DFT results

compound; symmetry; case; experiment; functional; result
NaFeSe2; P3m1, no. 156; -; -; DFT-r2SCAN; "density 4.06 g/cm³; energy above competing phases 155 meV/atom; cohesive energy 3.33 eV/atom"
Gd2NiMnO6; P21/c; -; -; r2SCAN+U; volume 11.1 Å³ per atom
FeRu2P3; Pnma; -; -; DFT-r2SCAN; "largest atomic moment 1.65 μB; magnetisation 0.00 T; size of the spin polarisation at Fermi level 0.00 %; lead of parallel spins over the best other order -88 meV per magnetic atom"
LiMo2O4; Imma, no. 74; -; -; r2SCAN+U; lead of the best altermagnetic order over the best other 0.0 meV per magnetic atom
CsNi4As7(0001); R-3, no. 148; nonmagnetic calculation; -; DFT-r2SCAN; ionization potential 4.30 eV
Y4Rh6PtGe6; Im-3m, no. 229; -; -; DFT-r2SCAN; "density 9.07 g/cm³; energy above competing phases 3 meV/atom; cohesive energy 5.61 eV/atom; states at Fermi level 0.32 per eV per atom"
Nb5As4; I4/m, no. 87; -; -; DFT-PBEsol; "density 7.73 g/cm³; energy above competing phases 44 meV/atom; states at Fermi level 0.36 per eV per atom"
Ti3PtP2; Pmc21, no. 26; -; -; r2SCAN+rVV10; volume 14.5 Å³ per atom
NiC; Cmcm; -; -; r2SCAN+rVV10; net moment 0.00 μB per atom
Cs8In6Si7O26; Cm, no. 8; -; -; r2SCANh; "theoretical least direct gap 2.73 eV; density 4.90 g/cm³; energy above competing phases 69 meV/atom"
Ti4MnIn2Ga; Pmmm; (110) surface; -; DFT-r2SCAN; surface energy 1.46 J/m²
MnOs2O6; C2/m, no. 12; -; -; DFT-r2SCAN; "density 9.85 g/cm³; energy above competing phases 36 meV/atom; cohesive energy 5.42 eV/atom; states at Fermi level 0.22 per eV per atom"
Mo2Si; I4/mcm; (001) surface; -; DFT-r2SCAN; surface energy 2.92 J/m²
Hg5GaP2O; P21/c; -; -; r2SCAN+rVV10; "density 9.94 g/cm³; energy above competing phases 104 meV/atom; cohesive energy 2.23 eV/atom; states at Fermi level 0.12 per eV per atom"
NbAuSn2; P6/mmm, no. 191; -; -; DFT-r2SCAN; energy of formation 0.04 eV per atom
MnPO4; C2/c, no. 15; -; -; r2SCAN+U; net moment 0.67 μB per atom
Cu3ZrO4; Pm-3m; -; -; DFT-r2SCAN; volume 10.2 Å³ per atom
AgBiHg4S3; P-43m, no. 215; -; -; r2SCAN+rVV10; volume 27.6 Å³ per atom
Mo3N2; R-3m, no. 166; -; -; DFT-r2SCAN; net moment 0.00 μB per atom
NO2(001); Pnma, no. 62; -; -; r2SCAN+rVV10; ionization potential 6.73 eV
GaAl2V3O12(100); I-4, no. 82; -; -; DFT-r2SCAN; surface energy 0.77 J/m²
Pd3TiS4; Pm-3n, no. 223; double counting: fixed, bands: pbesol, kelvin: 600; -; PBEsol+DMFT at 600 K with a fixed double counting, paramagnetic; "paramagnet's gap by DMFT 0.0 eV; mass enhancement by DMFT 2.93; electronic heat capacity coefficient γ by DMFT, per formula unit 88.2 mJ/(mol K²); paramagnet's largest lasting local moment along one axis by DMFT 1.65 μB; largest instantaneous local moment along one axis by DMFT 1.93 μB"
Cs2CoO3; Cmcm, no. 63; -; -; DFT-r2SCAN; energy of formation -1.45 eV per atom
Y2NiO5; C2/m, no. 12; -; -; r2SCAN+U; energy of formation -2.77 eV per atom
ordered Ge0.75Si0.25; Pmma, no. 51; -; -; DFT-r2SCAN; energy of formation 0.01 eV per atom
Ba5GeN2; P-62c, no. 190; -; -; DFT-r2SCAN; net moment 0.00 μB per atom
NiAs-type MgTe; P63/mmc, no. 194; -; MgTe (P63mc): volume = 32.42 Å³/atom (diffraction); r2SCAN+rVV10; volume 26.0 Å³ per atom
KMo3O8(001); C2/c, no. 15; -; -; r2SCAN+U; ionization potential 4.99 eV
LaZnPO; P4/nmm, no. 129; -; -; DFT-r2SCAN; energy of formation -2.09 eV per atom
ScGa2N3; I4/mmm, no. 139; -; -; DFT-r2SCAN; volume 10.2 Å³ per atom
Ni2MoO6; C222, no. 21; -; -; r2SCAN+U; energy of formation -1.36 eV per atom
Tl2PdTe2; Pbam, no. 55; -; -; r2SCAN+rVV10; "density 8.77 g/cm³; energy above competing phases 10 meV/atom; cohesive energy 3.19 eV/atom; states at Fermi level 0.14 per eV per atom"